ilmenite-type magnesium metagermanate (space group R-3) / r²SCAN / phonon thermal conductivity κ$_{ph}$ in the direction where it is highest, from the Boltzmann equation with r2SCAN at room temperature 18.22 W/mK
ThCo$_2$Ga$_3$ (space group P6/mmm), (21-30) face / r²SCAN / surface energy σ 1.40 J/m^2
CdZn3S4 (space group P-43m) / r²SCAN+rVV10 / κ$_{lat}$ along the a axis at room temperature from the phonon Boltzmann equation in r2SCAN 14.66 W/mK / r2SCAN lattice thermal conductivity κ$_L$ in the b direction at room temperature from the phonon Boltzmann equation 14.66 W/mK / lattice contribution to the c-axis thermal conductivity at room temperature from Boltzmann transport theory at the r2SCAN level 14.66 W/mK / mean free path above which phonons carry half of the heat at room temperature (Boltzmann transport, r²SCAN) 202.1 nm / isotopically pure average lattice thermal conductivity at room temperature (r2SCAN, BTE) 15.47 W/mK / 4ph scattering rate Γ$_{4ph}$ normalised by the total rate for heat-carrying modes at room temperature (BTE with r2SCAN force constants) 20.8 %
BaSnI$_4$ (space group P2/c) / HSE / cell volume per atom 45.2 Å3/atom
In2Te2Se (space group Cc) / derived from AMSET without the carriers' screening of phonons (r²SCAN's bands fitted to HSE06's, with spin-orbit coupling), and from the phonons' Boltzmann equation (r²SCAN+rVV10) / dimensionless figure of merit at 600 K, optimized over hole concentration, with the phonon thermal conductivity scaled from 300 K 0.363
NaY(SeO$_3$)$_2$ (space group Pna2$_1$) / r²SCAN / crystal density 4.13 g/cm³ / ΔE vs. competing phases -11 meV/atom / cohesive energy 4.64 eV atom⁻¹ [measured: density = 4.132 g/cm³ (single crystal, calculated from X-ray cell, X-ray diffraction)]
ScZr3O (space group Pm-3m), (310) surface / r²SCAN / surface energy σ 1.75 J/m^2
strontium zinc oxide (space group Pnma) / r²SCAN (remark: without LO-TO splitting) / highest-frequency Γ mode without LO–TO splitting 645 cm⁻¹
Cu$_2$ZnGeTeS$_3$ (space group Cm) / r²SCAN / formation energy per atom -0.44 eV atom⁻¹
antifluorite potassium oxide (space group Fm-3m) / r²SCAN / cell volume per atom 21.5 Å3/atom [measured: volume = 22.22 Å³/atom (diffraction)]
CrB-type niobium monoboride (space group Cmcm) / GGA-PBEsol / net spin moment 0.00 μ_B/atom
Pt$_4$Cu$_3$Ge (space group I4/mmm), (114) face / r²SCAN / surface energy σ 1.48 J/m^2